crystal & symmetry & theory & result & experiment \\
\hline
cotunnite-type SnCl2 & Pnma & r2SCAN+rVV10 & highest Γ-point phonon frequency without LO–TO splitting 254 cm^-1; frequency ω of the phonon with the highest Raman intensity 202 cm^-1; dS/dΩ of the strongest Raman line with ω > 50 cm⁻¹ 634.4 10⁻⁹ per cm and steradian; total Raman scattering efficiency above 50 cm⁻¹ (excluding LO modes) 2390.6 10⁻⁹ per cm and steradian; contribution of the strongest Raman mode to the total peak area above 50 cm⁻¹ (without longitudinal optical modes) 27 % & - \\
tetragonal BaIn₂Pb₂ & #139 & r2SCAN meta-GGA & highest Γ-point phonon frequency without LO–TO splitting 159 cm^-1; frequency of the lowest-lying optical mode 32 cm^-1; frequency of Ba vibrating in phase with its periodic images 47 cm^-1 & - \\
hexagonal AcCl₃ & #176 & r2SCAN+rVV10 & highest Γ-point phonon frequency without LO–TO splitting 247 cm^-1; position of the strongest Raman peak between 120 and 400 cm⁻¹ 199 cm^-1; absolute Raman efficiency of the dominant line in the 120–400 cm⁻¹ window 52.0 10⁻⁹ per cm and steradian; total Raman dS/dΩ (non-LO modes, 120–400 cm⁻¹) 160.2 10⁻⁹ per cm and steradian; integrated intensity of the strongest Raman peak between 120 and 400 cm⁻¹ relative to the whole spectrum 30 % & - \\
hexagonal LaPd₇B₂ & #187 & r2SCAN meta-GGA & highest Γ-point phonon frequency without LO–TO splitting 625 cm^-1; frequency of the lowest-lying optical mode 16 cm^-1; frequency of La vibrating in phase with its periodic images 60 cm^-1 & - \\
matlockite-type BaBrF & #129 & r2SCAN meta-GGA & highest Γ-point phonon frequency without LO–TO splitting 264 cm^-1; position of the strongest Raman peak between 120 and 400 cm⁻¹ 231 cm^-1; absolute Raman efficiency of the dominant line in the 120–400 cm⁻¹ window 31.6 10⁻⁹ per cm and steradian; total Raman dS/dΩ (non-LO modes, 120–400 cm⁻¹) 58.8 10⁻⁹ per cm and steradian; integrated intensity of the strongest Raman peak between 120 and 400 cm⁻¹ relative to the whole spectrum 43 % & - \\
rhombohedral ZnTiWO₆ & #146 & r2SCAN meta-GGA & highest Γ-point phonon frequency without LO–TO splitting 925 cm^-1; position of the strongest Raman peak between 120 and 400 cm⁻¹ 226 cm^-1; absolute Raman efficiency of the dominant line in the 120–400 cm⁻¹ window 1852.7 10⁻⁹ per cm and steradian; total Raman dS/dΩ (non-LO modes, 120–400 cm⁻¹) 7806.1 10⁻⁹ per cm and steradian; integrated intensity of the strongest Raman peak between 120 and 400 cm⁻¹ relative to the whole spectrum 19 % & - \\
Ba3ZnNb2O9 & P-3m1 & r2SCAN meta-GGA & highest Γ-point phonon frequency without LO–TO splitting 785 cm^-1; position of the strongest Raman peak between 120 and 400 cm⁻¹ 374 cm^-1; absolute Raman efficiency of the dominant line in the 120–400 cm⁻¹ window 88.4 10⁻⁹ per cm and steradian; total Raman dS/dΩ (non-LO modes, 120–400 cm⁻¹) 118.5 10⁻⁹ per cm and steradian; integrated intensity of the strongest Raman peak between 120 and 400 cm⁻¹ relative to the whole spectrum 14 % & highest zone-centre phonon 783.7 cm⁻¹ (powder, 295 K, Raman) \\
monoclinic NaYCl₄ & #13 & r2SCAN+rVV10 & highest Γ-point phonon frequency without LO–TO splitting 305 cm^-1; position of the strongest Raman peak between 120 and 400 cm⁻¹ 305 cm^-1; absolute Raman efficiency of the dominant line in the 120–400 cm⁻¹ window 26.4 10⁻⁹ per cm and steradian; total Raman dS/dΩ (non-LO modes, 120–400 cm⁻¹) 90.5 10⁻⁹ per cm and steradian; integrated intensity of the strongest Raman peak between 120 and 400 cm⁻¹ relative to the whole spectrum 14 % & - \\
ScTcB4 & Cmmm & r2SCAN meta-GGA & highest Γ-point phonon frequency without LO–TO splitting 984 cm^-1; frequency of the lowest-lying optical mode 194 cm^-1; rms vibrational wavenumber 549 cm^-1 & - \\
tetragonal RbRh₂P₂ & #139 & r2SCAN meta-GGA & highest Γ-point phonon frequency without LO–TO splitting 395 cm^-1; frequency of the lowest-lying optical mode 73 cm^-1; frequency of Rb vibrating in phase with its periodic images 72 cm^-1 & - \\
CaBiS2Cl & C2/m & r2SCAN+rVV10 & highest Γ-point phonon frequency without LO–TO splitting 309 cm^-1; frequency ω of the phonon with the highest Raman intensity 294 cm^-1; dS/dΩ of the strongest Raman line with ω > 50 cm⁻¹ 768.6 10⁻⁹ per cm and steradian; total Raman scattering efficiency above 50 cm⁻¹ (excluding LO modes) 2573.3 10⁻⁹ per cm and steradian; contribution of the strongest Raman mode to the total peak area above 50 cm⁻¹ (without longitudinal optical modes) 30 % & - \\
LaB6 & Pm-3m & r2SCAN meta-GGA & highest Γ-point phonon frequency without LO–TO splitting 1256 cm^-1; frequency of the lowest-lying optical mode 191 cm^-1; rms vibrational wavenumber 680 cm^-1 & highest zone-centre phonon 1256 cm⁻¹ (single crystal, A1g mode, highest of the Raman-active modes, Raman scattering) \\